Calculated properties

## Fe2PdPtTe8 (No. 12)
GAM results
remark: doubtful: it includes the strain energy of another functional's geometry
formation energy per atom: 0.2 eV per atom

## BaTl2MoWO8 (No. 160)
GAM results
directional harmonic mean hole mass ⟨1/mh*⟩⁻¹: 1.286 m0

## Ni5Cu7 (No. 156), +1.2% biaxial strain parallel to (0001)
vdW-DF2 results
magnetic moment: 0.0 μB per atom

## B2Al3N4P (I-4m2)
DFT-PBEsol results
conduction-band effective mass: 0.39 m0

## spinel CdAl2O4 (No. 227), at 4 GPa
DFT-r2SCAN results
cell volume per atom: 10 Å^3/atom

## CdSb2 (No. 98)
DFT-r2SCAN results
formation energy per atom: -0.1 eV per atom

## VMo2 (I4/mmm)
DFT-r2SCAN results
density of states within about 0.2 eV of the Fermi energy: 0.484 states/eV per atom
average Fermi velocity: 7.106 10⁵ m/s

## C4H7BrINS2 (No. 9), at 6 GPa
r2SCAN+D3(BJ) results
unit-cell parameter a: 13.94 angstrom
cell parameter along the b axis: 5.631 angstrom
lattice parameter c: 11.03 angstrom
ρ: 3.164 g/cm3
mean nearest-neighbour distance: 1.370 angstrom
smallest first-neighbour distance of hydrogen: 1.078 angstrom
measured: C4H7BrINS2 (Cc): a = 15.687, b = 5.807, c = 12.675 Å (293 K, X-ray diffraction, on the paper's own axes)

## Al3B3N3SbP2 (No. 157)
PBEsol+D3(BJ) results
theoretical band-gap energy: 0.6 eV

## C2H6Cl5SeTa (No. 36), at 2 GPa
r2SCAN+D3(BJ) results
directional harmonic mean hole mass ⟨1/mh*⟩⁻¹: 3.155 m0

## BaAsF (No. 63)
vdW-DF3-opt2 results
cell volume per atom: 24 Å^3/atom

## WGeO4 (No. 52), +2% biaxial strain parallel to (001)
PET-MAD-S 1.6 (machine-learned potential) results
total energy per atom referenced to zero strain: 5.426 meV atom⁻¹
mean biaxial stress (tension positive): 3.268 GPa

## Na2AuGaF6 (No. 12)
optB88-vdW results
remark: doubtful: it includes the strain energy of another functional's geometry
formation energy per atom: -2.4 eV per atom

## Ru7Ir (P4/mmm)
SevenNet-0 (machine-learned potential) results
remark: doubtful: it relaxed to a cell whose proportions differ from the given one's by over 8%
formation energy per atom: 0.0 eV per atom

## AgPbI3 (No. 63)
DFT-r2SCAN results
ρ: 6.264 g/cm3
mean nearest-neighbour distance: 3.116 angstrom
unit-cell parameter a: 4.325 angstrom
cell parameter along the b axis: 14.49 angstrom
lattice parameter c: 11.77 angstrom
mean Ag-site bond distance (CN = 8): 3.432 angstrom

## Sc3Fe2Cu6Ni (No. 166)
DFT-PBEsol results
ρ: 6.953 g/cm3
mean nearest-neighbour distance: 2.511 angstrom
unit-cell parameter a: 4.816 angstrom
lattice parameter c: 24.49 angstrom
mean Cu-site bond distance (CN = 7): 2.435 angstrom